With r²SCAN+D3, we obtain for LiYbW2O8 (space group No. 13) a ΔE_f of -2.67 eV/atom.
With r²SCAN+rVV10, we obtain for chromium gallium carbide (space group No. 194) a ΔE_f of -0.12 eV/atom.
Calculations on K4Ge(P2S6)2 (space group No. 15) with LAK yield a ΔE_f of -0.81 eV/atom.
Calculations on TiNiSb (space group F-43m) with HSEsol yield a ΔE_f of -0.65 eV/atom.
As measured, AlCl3 (C2/m) has a formation enthalpy of -704.3 kJ/mol (298.15 K, evaluated thermochemical table). Calculations on aluminum trichloride (space group No. 12) with PBEsol yield a ΔE_f of -1.61 eV/atom.
Calculations on URu2Si2 (space group No. 139) with RPBE yield a ΔE_f of -0.68 eV/atom.
With B3LYP, we obtain for spinel zinc gallium oxide a ΔE_f of -1.93 eV/atom.
Calculations on AgAlTe2 (space group I-42d) with PBE yield a ΔE_f of -0.36 eV/atom.